ZnInGaGeAs4 (Pc) was studied in HSE, where its energy of formation equals -0.30 eV/atom.
Rb₂Sc(HPO₃)₂Cl (P3̄m1) was studied in G₀W₀@r2SCAN (with r2SCAN's spin-orbit coupling added), where its calculated least direct gap by G0W0 with spin-orbit coupling equals 8.32 eV and its calculated excess of the least direct gap over the band gap by G0W0 with spin-orbit coupling equals 0.08 eV.
magnesium titanium nitride (MgTi₂N₃) (Immm) was studied in r2SCAN, for the best-conducting or the mean polarisation (remark: above a zero of ε1 at 1.79 eV that is too damped to count), where its energy of the lowest plasmon for the best-conducting or the mean polarisation equals 10.88 eV.
Within r2SCAN+rVV10, Li2Zn2InGa5As8 (Pmm2) (temperature: 300) is found to have a lattice thermal conductivity in its best direction at 300 K by the Boltzmann equation in r2SCAN of 13.40 W/(m K), a mean lattice thermal conductivity with one isotope of each element at 300 K by the Boltzmann equation in r2SCAN of 11.09 W/(m K), a share of the heat-carrying phonons' scattering that is by four-phonon collisions at 300 K by the Boltzmann equation in r2SCAN of 7.6 %, a free path beyond which half of the heat is carried at 300 K by the Boltzmann equation in r2SCAN of 97.6 nm, a lattice thermal conductivity along a at 300 K by the Boltzmann equation in r2SCAN of 12.61 W/(m K) and a lattice thermal conductivity along b at 300 K by the Boltzmann equation in r2SCAN of 13.40 W/(m K).
Sc2PdB3C3Bi (P3) was studied in r²SCAN (remark: without scattering by electrons), where its lattice thermal conductivity along a at 300 K by the Boltzmann equation in r2SCAN equals 28.18 W/(m K), its lattice thermal conductivity along b at 300 K by the Boltzmann equation in r2SCAN equals 28.18 W/(m K), its lattice thermal conductivity along c at 300 K by the Boltzmann equation in r2SCAN equals 1.02 W/(m K), its mean lattice thermal conductivity with one isotope of each element at 300 K by the Boltzmann equation in r2SCAN equals 24.17 W/(m K) and its lattice thermal conductivity in its best direction at 300 K by the Boltzmann equation in r2SCAN equals 28.18 W/(m K).
indium niobium sulfide (InNb₆S₈) (P6̄) was studied in r²SCAN, where its calculated band gap equals 0.00 eV.
Within vdW-DF3-opt2, GeTe₂O₈ (C2/m) is found to have a density of 5.33 g/cm³ and an energy above competing phases of 219 meV/atom.
CsRb4SnP3 (P21/c) was studied in r2SCAN+rVV10, where its lattice thermal conductivity in its best direction at 300 K by the Boltzmann equation in r2SCAN equals 0.40 W/(m K).
Within r2SCAN+rVV10, barium zirconium telluride (BaZrTe₃) (Pnma) is found to have a density of 6.06 g/cm³, an energy above competing phases of -2 meV/atom and a cohesive energy of 4.63 eV/atom.
Within r²SCAN, Ti2Ta2PtC3 (P63/mmc) is found to have a net moment of 0.00 μB/atom.
half-Heusler LiMgP (F-43m) was studied in r²SCAN, where its density equals 1.92 g/cm³, its energy above competing phases equals -89 meV/atom and its cohesive energy equals 3.13 eV/atom.
Within r2SCAN+D4, GeSe (R-3m) is found to have a bulk modulus of 30 GPa. As measured, GeSe (Pnma) has a bulk modulus of 37.9 GPa.